First-principles data

According to DFT-r2SCAN, Mn3In2TeO12 in #5 has a mean atomic volume of 10.8 A^3/atom.
According to r2SCAN+U+rVV10, MnGeF6 in Fm-3m has a mean atomic volume of 14.7 A^3/atom.
At the DFT-PBE level, KAuTe in #63 shows a mean atomic volume of 38.0 A^3/atom. When KAuTe (P63/mmc) is measured, the volume is 30.36 Å³/atom (diffraction).
According to DFT-PBE, B1 silicon carbide has a mean atomic volume of 8.3 A^3/atom. In experiments on SiC (24-layer polytype, R3m), the volume is 10.37 Å³/atom (diffraction).
At the DFT-r2SCAN level, Ti3Co2In3 in #189 shows a mean atomic volume of 16.6 A^3/atom.
At the DFT-PBE level, CuZnMn3O8 in #8 shows a mean atomic volume of 10.4 A^3/atom.
According to DFT-r2SCAN, EuYBrF4 in #139 has a mean atomic volume of 18.6 A^3/atom.
At the DFT-r2SCAN level, SiAs in Amm2 shows a mean atomic volume of 25.9 A^3/atom.